DFT results

β-Ga2O3 | mBJ | theoretical direct gap Eg,dir 4.570 eV [measured: smallest direct gap = 4.9 eV (β, ARPES)]
HfO2 (space group P42/nmc, tetragonal), +3% biaxial strain in the (001) plane | PBE0@PBE | theoretical direct gap Eg,dir 6.764 eV [measured: unstrained HfO2 (monoclinic, P21/c): smallest direct gap = 5.61 eV (powder, 300 K, diffuse reflectance)]